Calculated properties

Compound  Space group  System  Theory  Result  expt.
hexagonal CsNaPdSi₂  P6̄m2  -  r2SCAN  calculated lowest direct bandgap 0.723 eV  -
Cd4ZnHgSe5Te  Cm  -  HSE06  calculated lowest direct bandgap 0.975 eV  -
Tl3SbBr6  Fm-3m  on the lattice of Cs3SbBr6  HSE06@PBE  calculated lowest direct bandgap 2.163 eV  -
tetragonal RbKHfCl₆  I4̄  -  PBEsol  calculated lowest direct bandgap 4.138 eV  -
CdAuF5  P-1  -  HSE06  calculated lowest direct bandgap 4.554 eV  -
Bi4SSe3Te2  R3m  -  vdW-DF-cx  calculated lowest direct bandgap 0.645 eV  -
tetragonal BaYAlO₄  I4mm  on the lattice of BaLaAlO4  SCAN+rVV10  calculated lowest direct bandgap 4.000 eV  -
tetragonal Na₂H₄InO₄F  P4/nmm  -  HSE06  calculated lowest direct bandgap 5.133 eV; hole eff. mass (directional harmonic avg.) 4.287 mₑ  -
monoclinic CH₇N₇O₄  Pc  +1.2% biaxial strain in the (001) plane  LDA  calculated lowest direct bandgap 2.212 eV  -
elpasolite Cs2KInF6  Fm-3m  -  TPSS  calculated lowest direct bandgap 6.162 eV  -
rhombohedral La₄Ti₃O₁₂  R3̄  at 3 GPa  SOGGA11  calculated lowest direct bandgap 3.147 eV  La4Ti3O12 (R-3) at ambient pressure: band gap 3.95 eV (powder, diffuse reflectance onset)
HfPtS4  P1  -  HSE06+D3(BJ)  calculated lowest direct bandgap 1.792 eV  -
triclinic C₄H₁₂F₄O₂S₂Ge₂  P1̄  at 4.5 GPa  rVV10  calculated lowest direct bandgap 3.904 eV  -
rhombohedral In₄Al₃P₄Sb₃  R3m  -  HSE06  calculated lowest direct bandgap 0.282 eV  -
monoclinic Bi₂InSe₄Cl  C2/m  -  HSE06  calculated lowest direct bandgap 2.005 eV  -
trigonal Ca₃N₂  P3̄m1  -  B3PW91  calculated lowest direct bandgap 3.382 eV  Ca3N2 (α, anti-bixbyite, Ia-3): band gap 1.55 eV